DFT results

orthorhombic Li2O5Sn2 (Ccc2), +1.5% [010] uniaxial strain
functional: DFT-PBEsol
volume per atom: 15.1 Å3/atom

trigonal LiGaS2 (lithium gallium sulfide) (P-3m1), -1.5% (0001) biaxial strain
functional: PET-OMAD-S+D3(BJ) (machine-learned potential)
volume per atom: 15.1 Å3/atom
lab value: unstrained LiGaS2 (Pna21): volume 20.01 Å³/atom (diffraction)

PbSi2 (P3m1)
functional: DFT (r2SCAN)
volume per atom: 26.2 Å3/atom

rhombohedral CSiTaZr (R3m), under an applied pressure of 9 GPa
functional: DFT-PBEsol
volume per atom: 14.1 Å3/atom

wurtzite zinc sulphide, -2.4% [11-20] uniaxial strain
functional: DFT-PBEsol
volume per atom: 19.1 Å3/atom
lab value: unstrained ZnS (P63mc): volume 19.81 Å³/atom (diffraction)

orthorhombic ordered Nb0.5Ta0.5Si (Pmmm)
functional: DFT (LDA)
volume per atom: 15.2 Å3/atom

θ-aluminum oxide (C2/m), -1% [001] uniaxial strain
functional: DFT-PBE
volume per atom: 9.6 Å3/atom
lab value: unstrained Al2O3 (C2/m): volume 9.37 Å³/atom (diffraction)

ThCr2Si2-type BaCo2As2 (I4/mmm), spins alternating (001) planes
functional: DFT-PBE
volume per atom: 19.9 Å3/atom

TiSi2O6 (C222), P2 order with 67% unlike pairs
functional: rigid-ion Morse (force field)
volume per atom: 15.5 Å3/atom

tetragonal BiLiO2 (P4mm)
functional: vdW-DF2
volume per atom: 15.9 Å3/atom
lab value: BiLiO2 (Ibam): volume 14.51 Å³/atom (diffraction)

SrCaRu2O6 (I-42m)
functional: DFT-PBEsol
volume per atom: 11.6 Å3/atom

rhombohedral Mo2N5TiZr2 (R-3m)
functional: WC
volume per atom: 10.6 Å3/atom

La3Ti2ScO9 (P4/mmm)
functional: DFT-PBEsol
volume per atom: 12.3 Å3/atom

orthorhombic ordered Hf0.5Ti0.5N (Pmmn)
functional: MACE-MPA-0 (machine-learned potential)
volume per atom: 10.6 Å3/atom

Si6C (R3m)
functional: PET-OMat-S (machine-learned potential)
volume per atom: 17.4 Å3/atom

monoclinic Al2GaInO6 (Cm)
functional: PET-MAD-S 1.6 (machine-learned potential)
volume per atom: 10.3 Å3/atom

orthorhombic ordered Cd0.375Zn0.625 (Pmm2), under an applied pressure of 9 GPa
functional: PET-MAD-S 1.6 (machine-learned potential)
volume per atom: 15.5 Å3/atom

tetragonal lanthanum dicarbide
functional: MACE-MPA-0 (machine-learned potential)
volume per atom: 17.2 Å3/atom
lab value: volume 16.95 Å³/atom (diffraction)

cubic Au2CuSn (F-43m), under an applied pressure of 1.5 GPa
functional: optB86b-vdW
volume per atom: 17.6 Å3/atom

rhombohedral Li2NbO6Sb (R3)
functional: PET-OMat-S (machine-learned potential)
volume per atom: 10.8 Å3/atom

tetragonal GaIn2PSb2 (I-4m2), -2% [001] uniaxial strain
functional: DFT-PBEsol
volume per atom: 29.2 Å3/atom

trigonal ordered MoS0.5Se1.5 (P-3m1)
functional: optB88-vdW
volume per atom: 20.8 Å3/atom

NbWO5 (Amm2)
functional: SevenNet-l3i5 (machine-learned potential)
volume per atom: 14.4 Å3/atom

triclinic Ge5SSe2Te2 (P1), Cm ordering, 0% unlike pairs
functional: DFT-PBEsol
volume per atom: 23.2 Å3/atom